Computed values

crystal, symmetry, case, theory, remark, result, experiment
Pb2Ge3Si7, Cm, -, DFT (LDA), -, volume 22.3 Å³/atom, -
Al2PSb, P3m1, -, DFT-PBEsol, -, volume 24.6 Å³/atom, -
lithium tungstate (Li2WO4), Fd-3m, -, DFT-PBEsol, -, volume 10.7 Å³/atom, Li2WO4 (C2/c): volume 10.36 Å³/atom (diffraction)
TaTi2Se6, C2/m, -, DFT (LDA), -, density of states within about 0.2 eV of the Fermi level 0.471 states/eV per atom, -
In5Bi3, I4/mcm, -3% [110] uniaxial strain, optB88-vdW, -, computed band gap 0.00 eV, "unstrained In5Bi3 (I4/mcm): band gap 0 eV (a metal, no gap)"
Ca2TiCrO6, P4/mmm, -, SCAN, -, net magnetic moment 0.20 μB/atom, -
Cu2HgCl4, I-42m, -, GFN1-xTB (tight binding), doubtful: it relaxed to a cell whose proportions differ from the given one's by over 8%, elastic constant C13 14.57 GPa; elastic constant C33 27.55 GPa; elastic constant C44 8.42 GPa; Poisson's ratio (Hill average) 0.324, -
PdFe, R-3m, -, MACE-MPA-0 (machine-learned potential), -, elastic constant C44 54.04 GPa; Poisson's ratio (Hill average) 0.327; longitudinal speed of sound in a polycrystal 5.103 km/s; transverse speed of sound in a polycrystal 2.589 km/s; elastic Debye temperature 357.8 K, -
MoFeB2, I4_1md, -, DFT (r2SCAN), -, net magnetic moment 0.52 μB/atom, -
WVO4, P2/c, -, DFT-PBEsol, -, computed band gap 0.00 eV, -
lead(II) oxide (PbO), -, isolated sheet, DFT (r2SCAN), -, ionization energy 4.79 eV, -
SnHfO4, P2_1/c, -, DFT (LDA), -, computed smallest direct gap 2.237 eV, -